{"compound": "Fe6IrSn", "space_group": "C2/m", "method": "MACE-MPA-0 (machine-learned potential)", "average volume per atom [Å^3/atom]": 13}
{"compound": "Nb₂VGe₆", "space_group": "C222, no. 21", "method": "r²SCAN", "average volume per atom [Å^3/atom]": 16}
{"compound": "monoclinic AgCNS", "method": "HSE06", "average volume per atom [Å^3/atom]": 20, "measured": "volume = 18.00 Å³/atom (293 K, diffraction)"}
{"compound": "BaCaAs₂", "space_group": "P6̄m2, no. 187", "method": "PBEsol", "average volume per atom [Å^3/atom]": 30}
{"compound": "Mn₂Cr₆Co", "space_group": "Immm, no. 71", "method": "MACE-MPA-0 (machine-learned potential)", "average volume per atom [Å^3/atom]": 12}
{"compound": "ScGa11Ge6O30", "space_group": "P1", "method": "r²SCAN", "average volume per atom [Å^3/atom]": 11}
{"compound": "Ag₅Al₆", "space_group": "C2/m, no. 12", "method": "r²SCAN", "average volume per atom [Å^3/atom]": 16}
{"compound": "Sn₂CdS₃", "space_group": "I4/mmm, no. 139", "method": "LDA", "average volume per atom [Å^3/atom]": 22}